DFT results

When AgAu2 in Cmcm, #63 ((001)-plane biaxial strain: -1%) is calculated with EAM (force field), the elastic strain energy is 1.005 meV/atom and the average in-plane normal stress (+ tensile, − compressive) is -0.988 GPa.
We ran GFN1-xTB (tight binding) on ordered Sn0.125Si0.375Ge0.5 in Cm, #8 and found that its total energy with respect to the Cm configuration with 33% unlike-atom pairs is 13.10 meV/atom.
When Pb2ZrSnO6 in P4/mmm, #123 is calculated with GGA-PBEsol (remark: doubtful), the calculated smallest direct gap is 2.349 eV.
We ran GFN1-xTB (tight binding) on gallium phosphide and found that its Voigt–Reuss–Hill shear modulus is 39.45 GPa, its Hill Young's modulus EH is 99.34 GPa, its elastic constant C11 is 105.6 GPa, its elastic constant C12 is 50.26 GPa, its elastic constant C44 is 50.07 GPa and its Poisson's ratio (Voigt–Reuss–Hill average) is 0.259. In experiments on it, the shear modulus is 56.5 GPa, the Young's modulus is 142 GPa, the C11 is 141 GPa, the C12 is 62.53 GPa (single crystal, 300 K), the C44 is 70.28 GPa (single crystal, 300 K) and the Poisson's ratio is 0.31 (single crystal).
We ran GGA-PBE on rutile GeO2 in P42/mnm (remark: doubtful) and found that its static dielectric constant ε0 is 15.3. Experimentally, GeO2 (P42/mnm) has a static permittivity of 14.5 (single crystal, in the basal plane, infrared reflectance).
When HfZrMoN3 in P3m1 (-1.2% biaxial strain in the (0001) plane) is calculated with DFT-LDA, the out-of-plane strain ε⊥ for the (0001) orientation is 0.863 %.
When niobium diarsenide in C2/m, #12 (uniaxial strain ε = +1% along [100]) is calculated with PET-OMat-S+D3(BJ) (machine-learned potential), the elastic strain energy is 1.325 meV/atom and the uniaxial stress σ (positive in tension) is 2.381 GPa.
When ScInSi2O7 in C2/m, #12 is calculated with r2SCAN+rVV10 (remark: doubtful: it includes the strain energy of another functional's geometry), the relative energy E_rel (reference: C2 ordering) is -1.612 meV/atom.
We ran HSE on a freestanding sheet of ordered GaSe0.5S0.5 and found that its calculated smallest direct gap is 3.034 eV.
When Ge8SiC in Imm2 (+3.38% shear strain between [100] and [010]) is calculated with PET-OMat-S (machine-learned potential), the elastic strain energy is 2.813 meV/atom and the shear stress component is 1.249 GPa.
When strontium chloride in Pnnm, #58 is calculated with GGA-PBEsol (remark: doubtful: the cell may not be fully relaxed), the calculated energy gap is 5.26 eV. In the lab, SrCl2 (Fm-3m) shows a band gap of 7.5 eV (Cl K and L2).
We ran GGA-PBE on ordered InP0.5Sb0.5 in P-4m2, #115 and found that its incompressibility is 47 GPa.